Simulation summary

GaBAs2 (P-4m2), (001) biaxial strain, ε = +1.2% | DFT-PBEsol | C33: 168.7 GPa | C44: 78.96 GPa | strain energy: 2.465 meV atom⁻¹ | average in-plane normal stress (+ tensile, − compressive): 1.984 GPa | Poisson's ratio νH in the Hill approximation: 0.209 | longitudinal wave velocity of the polycrystalline aggregate: 5.805 km/s
Ga2AlAs2Sb (I-4m2) | DFT-PBEsol | C33: 95.08 GPa | C44: 46.40 GPa | Poisson's ratio νH in the Hill approximation: 0.256 | Vickers hardness HV from an empirical formula: 5.558 GPa | longitudinal wave velocity of the polycrystalline aggregate: 4.779 km/s | vt (polycrystal): 2.736 km/s
CdMgTe2 (P3m1) | DFT-PBEsol | C33: 62.65 GPa | C44: 10.29 GPa | Poisson's ratio νH in the Hill approximation: 0.357 | longitudinal wave velocity of the polycrystalline aggregate: 3.382 km/s | vt (polycrystal): 1.593 km/s | Debye temperature ΘD from the average sound velocity: 164.9 K
hexagonal LaCl3 (P63/m) | RPBE | C33: 55.44 GPa | C44: 18.51 GPa | Poisson's ratio νH in the Hill approximation: 0.294 | longitudinal wave velocity of the polycrystalline aggregate: 3.642 km/s | vt (polycrystal): 1.968 km/s | Debye temperature ΘD from the average sound velocity: 213.4 K; vs observed: Debye temperature = 239 K (calorimetric, relaxation calorimetry)
AlB2-type TiB2 (P6/mmm) | DFT-PBEsol | C33: 476.4 GPa | C44: 274.3 GPa | Poisson's ratio νH in the Hill approximation: 0.119 | longitudinal wave velocity of the polycrystalline aggregate: 11.68 km/s | vt (polycrystal): 7.681 km/s | Debye temperature ΘD from the average sound velocity: 1233 K; vs observed: C33 = 440 GPa (single crystal), C44 = 260 GPa (single crystal, dynamic resonance), Poisson's ratio = 0.11 (ceramic, hot pressed), longitudinal speed of sound = 11.21 km/s (ceramic, hot pressed, 98.5% TiB2, zero void fraction), transverse speed of sound = 7.31 km/s (typical polycrystalline ceramic, density 4.48 g/cm3), Debye temperature = 1024 K
dolomite CaMgC2O6 (R-3), at 12 GPa | DFT-PBEsol | C33: 156.2 GPa | C44: 55.87 GPa | Poisson's ratio νH in the Hill approximation: 0.339 | longitudinal wave velocity of the polycrystalline aggregate: 8.351 km/s | vt (polycrystal): 4.118 km/s | Debye temperature ΘD from the average sound velocity: 648.1 K; vs observed: CaMgC2O6 (R-3) at ambient pressure: C33 = 115 GPa (Brillouin scattering), Debye temperature = 602.5 K (single crystal, 298 K, from elastic constants, Hill average from single-crystal elastic constants, ultrasonic pulse); CaMgC2O6 (dolomite, R-3) at ambient pressure: C44 = 39.8 GPa (298 K), Poisson's ratio = 0.295, longitudinal speed of sound = 7.05 km/s (isotropic polycrystalline average), transverse speed of sound = 4.16 km/s (isotropic polycrystal average)
Mo3Ru2Al (P4/mmm) | DFT-PBEsol | C33: 313.5 GPa | C44: 151.8 GPa | orientationally averaged unscreened plasma frequency: 5.991 eV | Drude plasma frequency for light polarized in the basal plane: 6.920 eV | intraband plasma frequency ωp (E ∥ c): 3.450 eV | direction-averaged ρλ: 7.715 10⁻¹⁶ Ω m²
NaInO2 (R-3m) | DFT-PBEsol | C33: 144.5 GPa | C44: 43.60 GPa | Poisson's ratio νH in the Hill approximation: 0.253 | longitudinal wave velocity of the polycrystalline aggregate: 5.584 km/s | vt (polycrystal): 3.210 km/s | Debye temperature ΘD from the average sound velocity: 457.9 K
LiAg (R-3m) | DFT-PBEsol | C33: 100.7 GPa | C44: 13.59 GPa | highest zone-center phonon frequency of the computed cell: 374.5 cm⁻¹ | Poisson's ratio νH in the Hill approximation: 0.382 | longitudinal wave velocity of the polycrystalline aggregate: 3.244 km/s | vt (polycrystal): 1.420 km/s
BAlP2 (P-4m2) | DFT-PBEsol | C33: 237.7 GPa | C44: 87.86 GPa | Poisson's ratio νH in the Hill approximation: 0.234 | Vickers hardness HV from an empirical formula: 11.30 GPa | longitudinal wave velocity of the polycrystalline aggregate: 9.036 km/s | vt (polycrystal): 5.324 km/s
HfWRuC (P-6m2) | DFT-PBEsol | C33: 510.2 GPa | C44: 94.10 GPa | Poisson's ratio νH in the Hill approximation: 0.304 | longitudinal wave velocity of the polycrystalline aggregate: 5.398 km/s | vt (polycrystal): 2.863 km/s | Debye temperature ΘD from the average sound velocity: 399.5 K
BaAlSiH (P3m1) | DFT-PBEsol | C33: 64.51 GPa | C44: 44.58 GPa | Poisson's ratio νH in the Hill approximation: 0.193 | longitudinal wave velocity of the polycrystalline aggregate: 5.247 km/s | vt (polycrystal): 3.236 km/s | Debye temperature ΘD from the average sound velocity: 389.3 K
wurtzite AlN (P63mc) | DFT-PBEsol | C33: 357.3 GPa | C44: 110.8 GPa | Poisson's ratio νH in the Hill approximation: 0.253 | Vickers hardness HV from an empirical formula: 18.01 GPa | longitudinal wave velocity of the polycrystalline aggregate: 10.54 km/s | vt (polycrystal): 6.061 km/s; vs observed: C33 = 390 GPa (wurtzite, 300 K), C44 = 124.6 GPa (single crystal, 300 K), Poisson's ratio = 0.25 (ceramic, hot-pressed), Vickers hardness = 1200 kgf/mm² (hexagonal), longitudinal speed of sound = 10.4 km/s, transverse speed of sound = 6.4 km/s (from the single-crystal elastic constants)
CdZnSSe (P3m1) | DFT-PBEsol | C33: 118.0 GPa | C44: 18.04 GPa | Poisson's ratio νH in the Hill approximation: 0.344 | longitudinal wave velocity of the polycrystalline aggregate: 4.158 km/s | vt (polycrystal): 2.029 km/s | Debye temperature ΘD from the average sound velocity: 236.9 K
4H diamond (C) (P63/mmc) | DFT-PBEsol | C33: 1279 GPa | C44: 479.4 GPa | Poisson's ratio νH in the Hill approximation: 0.078 | Vickers hardness HV from an empirical formula: 80.05 GPa | longitudinal wave velocity of the polycrystalline aggregate: 18.08 km/s | vt (polycrystal): 12.23 km/s; vs observed: C (diamond, Fd-3m): Poisson's ratio = 0.07 (298 K), longitudinal speed of sound = 18 km/s (293 K), transverse speed of sound = 12.8 km/s; C (phase not stated): Vickers hardness = 8000 kgf/mm²
β-cristobalite SiO2 (I-42d), (001) biaxial strain, ε = +1.5% | DFT-PBEsol | C33: 77.87 GPa | C44: 19.34 GPa | strain energy: 0.693 meV atom⁻¹ | average in-plane normal stress (+ tensile, − compressive): 0.607 GPa | Poisson's ratio νH in the Hill approximation: 0.047 | longitudinal wave velocity of the polycrystalline aggregate: 5.287 km/s; vs observed: unstrained SiO2 (amorphous): Poisson's ratio = 0.17 (glass); unstrained SiO2 (amorphous, fused quartz): longitudinal speed of sound = 5968 m/s